Computed values

CsCaAs (P4/nmm); PET-OMAD-S (machine-learned potential); arithmetic mean of the Voigt and Reuss shear moduli: 11.93 GPa; aggregate Young's modulus Y (VRH): 30.26 GPa; elastic stiffness constant C11: 44.50 GPa; elastic stiffness constant C12: 8.20 GPa; elastic stiffness constant C13: 14.10 GPa; elastic stiffness constant C33: 34.12 GPa
hcp Ba (P63/mmc), started as hcp; PET-OMAD-S (machine-learned potential); arithmetic mean of the Voigt and Reuss shear moduli: 4.36 GPa; aggregate Young's modulus Y (VRH): 10.72 GPa; structural energy difference ΔE relative to the bcc phase: -0.65 meV atom⁻¹; Poisson's ratio (Voigt–Reuss–Hill average): 0.230; isotropic aggregate VP: 1.783 km/s; polycrystalline transverse sound velocity: 1.056 km/s; vs experimental value: Ba (Im-3m): longitudinal speed of sound 2.16 km/s, transverse speed of sound 1.28 km/s; Ba (bcc (A2), Im-3m): Poisson's ratio 0.276; Ba (bcc, Im-3m): shear modulus 4.9 GPa, Young's modulus 12.7 GPa
Ti3MoC3N (R3m); PET-OMat-S (machine-learned potential); arithmetic mean of the Voigt and Reuss shear moduli: 175.6 GPa; aggregate Young's modulus Y (VRH): 432.7 GPa; elastic stiffness constant C11: 499.1 GPa; elastic stiffness constant C12: 146.2 GPa; elastic stiffness constant C13: 164.4 GPa; elastic stiffness constant C33: 477.4 GPa
Cu2InGaO4 (P2/m); DFT-PBEsol; arithmetic mean of the Voigt and Reuss shear moduli: 47.18 GPa; aggregate Young's modulus Y (VRH): 127.9 GPa; Poisson's ratio (Voigt–Reuss–Hill average): 0.356; isotropic aggregate VP: 5.764 km/s; polycrystalline transverse sound velocity: 2.726 km/s
Ca2PI (R-3m); PET-OMAD-S (machine-learned potential); arithmetic mean of the Voigt and Reuss shear moduli: 21.21 GPa; aggregate Young's modulus Y (VRH): 52.61 GPa; elastic stiffness constant C11: 70.60 GPa; elastic stiffness constant C12: 19.38 GPa; elastic stiffness constant C13: 19.14 GPa; elastic stiffness constant C33: 50.73 GPa
Sc2InAl3N6 (Pm); SevenNet-l3i5 (machine-learned potential); arithmetic mean of the Voigt and Reuss shear moduli: 102.7 GPa; aggregate Young's modulus Y (VRH): 263.9 GPa; frequency of the highest optical mode at Γ in the computed cell: 720.2 1/cm; Poisson's ratio (Voigt–Reuss–Hill average): 0.285; isotropic aggregate VP: 8.268 km/s; polycrystalline transverse sound velocity: 4.533 km/s
Mo5Nb3 (P4/mmm); PET-OMAD-S (machine-learned potential); arithmetic mean of the Voigt and Reuss shear moduli: 76.48 GPa; aggregate Young's modulus Y (VRH): 205.4 GPa; elastic stiffness constant C11: 366.8 GPa; elastic stiffness constant C12: 144.9 GPa; elastic stiffness constant C13: 145.5 GPa; elastic stiffness constant C33: 358.9 GPa
Sc2SrSnO6 (R3); DFT-PBEsol; arithmetic mean of the Voigt and Reuss shear moduli: 65.82 GPa; aggregate Young's modulus Y (VRH): 171.9 GPa; elastic stiffness constant C11: 265.2 GPa; elastic stiffness constant C12: 124.0 GPa; elastic stiffness constant C13: 91.63 GPa
CsCdP (P4/nmm); PET-MAD-S 1.6 (machine-learned potential); arithmetic mean of the Voigt and Reuss shear moduli: 16.36 GPa; aggregate Young's modulus Y (VRH): 39.84 GPa; elastic stiffness constant C11: 55.28 GPa; elastic stiffness constant C12: 9.82 GPa; elastic stiffness constant C13: 14.91 GPa; elastic stiffness constant C33: 29.06 GPa
Mg3ZnSe4 (I-42m); SevenNet-0 (machine-learned potential); arithmetic mean of the Voigt and Reuss shear moduli: 18.46 GPa; aggregate Young's modulus Y (VRH): 49.18 GPa; elastic stiffness constant C11: 63.34 GPa; elastic stiffness constant C12: 41.90 GPa; elastic stiffness constant C13: 41.59 GPa; elastic stiffness constant C33: 62.77 GPa
SrIrGe2 (R-3m); MACE-MPA-0 (machine-learned potential); arithmetic mean of the Voigt and Reuss shear moduli: 19.80 GPa; aggregate Young's modulus Y (VRH): 54.92 GPa; elastic stiffness constant C11: 146.9 GPa; elastic stiffness constant C12: 85.82 GPa; elastic stiffness constant C13: 43.68 GPa; elastic stiffness constant C33: 109.5 GPa
LaYV2O8 (I-4m2); DFT-PBEsol; arithmetic mean of the Voigt and Reuss shear moduli: 41.45 GPa; aggregate Young's modulus Y (VRH): 112.0 GPa; frequency of the highest optical mode at Γ in the computed cell: 891.9 1/cm; mixing energy relative to LaVO4 and YVO4 in the I41/amd structure: 15.64 meV atom⁻¹; Poisson's ratio (Voigt–Reuss–Hill average): 0.351; isotropic aggregate VP: 6.324 km/s
MgPtZn (Amm2); PET-MAD-S 1.6 (machine-learned potential); arithmetic mean of the Voigt and Reuss shear moduli: 41.53 GPa; aggregate Young's modulus Y (VRH): 111.0 GPa; Poisson's ratio (Voigt–Reuss–Hill average): 0.336; isotropic aggregate VP: 4.021 km/s; polycrystalline transverse sound velocity: 1.998 km/s; ΘD (elastic): 269.8 K
Na2InAsIBr5 (P1); PET-MAD-S 1.6 (machine-learned potential); arithmetic mean of the Voigt and Reuss shear moduli: 6.46 GPa; aggregate Young's modulus Y (VRH): 17.14 GPa; Poisson's ratio (Voigt–Reuss–Hill average): 0.328; isotropic aggregate VP: 2.553 km/s; polycrystalline transverse sound velocity: 1.293 km/s; ΘD (elastic): 134.8 K
MnCo2Ni2 (C2/m); DFT-r2SCAN (remark: doubtful); arithmetic mean of the Voigt and Reuss shear moduli: 68.15 GPa; aggregate Young's modulus Y (VRH): 181.4 GPa; frequency of the highest optical mode at Γ in the computed cell: 276.6 1/cm; Poisson's ratio (Voigt–Reuss–Hill average): 0.331; isotropic aggregate VP: 5.613 km/s; polycrystalline transverse sound velocity: 2.821 km/s
Rb2NaInI4 (P2/m); DFT-PBEsol; arithmetic mean of the Voigt and Reuss shear moduli: 6.10 GPa; aggregate Young's modulus Y (VRH): 15.98 GPa; Poisson's ratio (Voigt–Reuss–Hill average): 0.310; isotropic aggregate VP: 2.351 km/s; polycrystalline transverse sound velocity: 1.234 km/s
BaSrGa4O8 (P-31m); DFT-PBEsol; arithmetic mean of the Voigt and Reuss shear moduli: 37.77 GPa; aggregate Young's modulus Y (VRH): 100.5 GPa; elastic stiffness constant C11: 156.9 GPa; elastic stiffness constant C12: 97.72 GPa; elastic stiffness constant C13: 60.30 GPa; elastic stiffness constant C33: 145.4 GPa
AgInSnO4 (I-4); SevenNet-0 (machine-learned potential); arithmetic mean of the Voigt and Reuss shear moduli: 9.59 GPa; aggregate Young's modulus Y (VRH): 26.97 GPa; elastic stiffness constant C11: 62.19 GPa; elastic stiffness constant C12: 46.29 GPa; elastic stiffness constant C13: 45.03 GPa; elastic stiffness constant C33: 46.54 GPa
InSi5 (P4/mmm); PET-OMAD-S (machine-learned potential); arithmetic mean of the Voigt and Reuss shear moduli: 16.25 GPa; aggregate Young's modulus Y (VRH): 45.33 GPa; elastic stiffness constant C11: 105.0 GPa; elastic stiffness constant C12: 49.73 GPa; elastic stiffness constant C13: 55.93 GPa; elastic stiffness constant C33: 118.0 GPa
AgPdZn2 (P4/mmm); PET-OMAD-S (machine-learned potential) (remark: doubtful: it relaxed to a cell whose proportions differ from the given one's by over 8%); arithmetic mean of the Voigt and Reuss shear moduli: 33.89 GPa; aggregate Young's modulus Y (VRH): 93.67 GPa; elastic stiffness constant C11: 177.7 GPa; elastic stiffness constant C12: 92.88 GPa; elastic stiffness constant C13: 127.3 GPa; elastic stiffness constant C33: 141.4 GPa
wurtz-stannite AgCd2GaSe4 (Pmn21); MACE-MPA-0 (machine-learned potential); arithmetic mean of the Voigt and Reuss shear moduli: 14.07 GPa; aggregate Young's modulus Y (VRH): 37.96 GPa; Poisson's ratio (Voigt–Reuss–Hill average): 0.349; isotropic aggregate VP: 3.381 km/s; polycrystalline transverse sound velocity: 1.628 km/s; ΘD (elastic): 179.2 K
Ta4Al2CN (P-3m1); PET-OMat-S (machine-learned potential); arithmetic mean of the Voigt and Reuss shear moduli: 91.07 GPa; aggregate Young's modulus Y (VRH): 234.4 GPa; elastic stiffness constant C11: 266.6 GPa; elastic stiffness constant C12: 93.10 GPa; elastic stiffness constant C13: 167.8 GPa; elastic stiffness constant C33: 300.5 GPa
Ca2RhAuN (P4/mmm); PET-OMat-S (machine-learned potential); arithmetic mean of the Voigt and Reuss shear moduli: 42.50 GPa; aggregate Young's modulus Y (VRH): 108.4 GPa; elastic stiffness constant C11: 121.4 GPa; elastic stiffness constant C12: 29.71 GPa; elastic stiffness constant C13: 43.59 GPa; elastic stiffness constant C33: 318.3 GPa
BaCaBiF (P4/nmm); BEEF-vdW; arithmetic mean of the Voigt and Reuss shear moduli: 13.59 GPa; aggregate Young's modulus Y (VRH): 34.96 GPa; elastic stiffness constant C11: 49.43 GPa; elastic stiffness constant C12: 16.87 GPa; elastic stiffness constant C13: 20.07 GPa